RuPt2NiGe4 (Pm) by PBEsol -> unit cell dimension a 5.500 angstrom, b 3.577 angstrom, length of lattice vector c 6.161 angstrom, crystallographic density D_x 11.51 g/cm^3, mean nearest-neighbour (NN) spacing 2.444 angstrom, lattice angle β of the conventional cell 90.00 °
WMoO6 (Amm2), +2% biaxial strain in the (001) plane by PBEsol -> mean atomic volume 14.3 Å3/atom
Al3GaN4 (Pm-3m), at 3 GPa by PET-OMat-S (machine-learned potential) -> lowest zone-center optical phonon frequency (negative if imaginary) 213.1 cm⁻¹
Li3Zr2Ir3B (R3m), -2.25% uniaxial deformation along [0001] by PBEsol -> mean atomic volume 13.6 Å3/atom
ordered Mo0.5W0.5Te2 (P-6m2) by rVV10 -> G_VRH 27.68 GPa, Young's modulus E in the Hill approximation 67.63 GPa, elastic stiffness constant C11 117.2 GPa, elastic stiffness constant C12 28.79 GPa, elastic stiffness constant C13 14.23 GPa
BaPdZnAs2 (C2/m), +0.8% (001) biaxial strain by PBE -> unit cell dimension a 13.12 angstrom, b 4.329 angstrom, length of lattice vector c 8.611 angstrom, crystallographic density D_x 6.637 g/cm^3, mean nearest-neighbour (NN) spacing 2.737 angstrom, shortest As–neighbor distance in the first coordination shell 2.543 angstrom
w-boron nitride (P6_3mc), -0.8% (10-10) biaxial strain by PBEsol -> length of lattice vector c 4.172 angstrom, crystallographic density D_x 3.551 g/cm^3, mean nearest-neighbour (NN) spacing 1.552 angstrom, shortest B–neighbor distance in the first coordination shell 1.552 angstrom, d_max from B to its first coordination shell 1.562 angstrom, strain perpendicular to the (10-10) plane 0.173 %; vs observed: unstrained BN (wurtzite (B4), P63mc): a = 2.55, c = 4.215 Å (X-ray powder diffraction); unstrained BN (wurtzite, P63mc): density 3.48 g/cm³ (300 K)
Zn4S3Se (P3m1), -1% biaxial strain in the (0001) plane by PBE0@PBE -> calculated E_gap 3.21 eV
ScInGa2O6 (P3m1), external pressure of 6 GPa by PBE -> mean atomic volume 11.6 Å3/atom
ScGaO3 (R32) by SevenNet-l3i5 (machine-learned potential) -> elastic stiffness constant C44 66.62 GPa, ν_VRH 0.319, polycrystalline longitudinal sound velocity 7.566 km/s, S-wave velocity of the polycrystalline material 3.898 km/s, Debye characteristic temperature from elastic data 584.0 K
ordered Ge1.5Si1.5N4 (Pm), +1.6% (010) biaxial strain, out-of-plane dimension fixed by LDA -> calculated direct gap E_g,dir 2.957 eV
hafnium germanate (HfGeO4) (Cmmm) by PBEsol -> mean atomic volume 11.1 Å3/atom; vs observed: HfGeO4 (I41/a): volume 10.34 Å³/atom (diffraction)
B2NP (P-6m2) by rVV10 -> G_VRH 39.30 GPa, Young's modulus E in the Hill approximation 102.7 GPa, elastic stiffness constant C11 408.7 GPa, elastic stiffness constant C12 226.4 GPa, elastic stiffness constant C13 2.22 GPa
Mn3Co2Ni (P4/mmm), +1.6% (001) biaxial strain by MEAM (force field) -> mean atomic volume 11.5 Å3/atom
ordered InCl0.75Br0.25 (P4/mmm), external pressure of 4.5 GPa by HSEsol -> calculated direct gap E_g,dir 0.820 eV
manganese(IV) oxide (MnO2) (Pa-3), ferromagnetically ordered by PBEsol -> unit cell dimension a 4.671 angstrom, crystallographic density D_x 5.666 g/cm^3, mean nearest-neighbour (NN) spacing 1.909 angstrom; vs observed: MnO2 (pyrolusite, P42/mnm): density 5 g/cm³ (specific gravity)
2H-silver aluminum oxide, +1.5% (0001) biaxial strain by CHGNet 0.3.0 (machine-learned potential) -> mean atomic volume 11.7 Å3/atom; vs observed: unstrained AgAlO2 (P63/mmc): volume 11.09 Å³/atom (diffraction)
TiSnO4 (Pnc2) by PBE (remark: without LO-TO splitting) -> top zone-centre optical mode 752 cm⁻¹
Co2NiCu2 (P3m1) by WC (remark: doubtful) -> net spin moment 0.22 Bohr magnetons per atom
H2MnO2 (C2/m), +2% uniaxial deformation along [100] by rev-vdW-DF2 -> d_max from H to its first coordination shell 0.980 angstrom, mean strain normal to the load axis -0.596 %
MoReSe4 (P-6m2) by LDA -> density of states at the Fermi level 0.555 states/eV per atom, maximum local spin moment 0.000 μ_B
B2 MgAu, external pressure of 5 GPa by PBEsol -> mean atomic volume 16.5 Å3/atom; vs observed: MgAu (Pm-3m) at ambient pressure: volume 17.48 Å³/atom (diffraction)
ordered MgS0.375Se0.375Te0.25 (P3m1) by PET-OMat-S (machine-learned potential) -> G_VRH 15.22 GPa, Young's modulus E in the Hill approximation 40.88 GPa, elastic stiffness constant C11 65.78 GPa, elastic stiffness constant C12 35.60 GPa, elastic stiffness constant C13 29.72 GPa, elastic stiffness constant C33 68.45 GPa
Fe2Pt3PdNi2 (Pmm2), -1.6% uniaxial strain along [001] by PBE -> net spin moment 1.15 Bohr magnetons per atom